Q: What does r2SCAN give for Ba3Cu2Sn4 [C2/m]?
A: The cell volume per atom is 32.0 A^3/atom.

Task: estimate the r2SCAN+rVV10 result for C9H15N3O6S [No. 2].
Answer: cell volume per atom 8.6 A^3/atom

Task: estimate the r2SCAN result for Na5SrCl7 [No. 63].
Answer: cell volume per atom 23.5 A^3/atom

Q: What does r2SCAN+rVV10 give for Na3La2CeTe6 [No. 12]?
A: The cell volume per atom is 33.9 A^3/atom.

As measured, TlHgAs3S6 (P21/c) has a volume of 24.63 Å³/atom (diffraction).
Task: estimate the r2SCAN result for TlHgAs3S6 [No. 14].
Answer: cell volume per atom 26.4 A^3/atom

Q: What does r2SCAN+rVV10 give for La2MnInSe5 [Cmc21]?
A: The cell volume per atom is 25.1 A^3/atom.

Task: estimate the r2SCAN+rVV10 result for GdYH2Br4 [No. 187].
Answer: cell volume per atom 22.3 A^3/atom

Task: estimate the r2SCAN result for Li2CuPdO4 [No. 10].
Answer: cell volume per atom 9.5 A^3/atom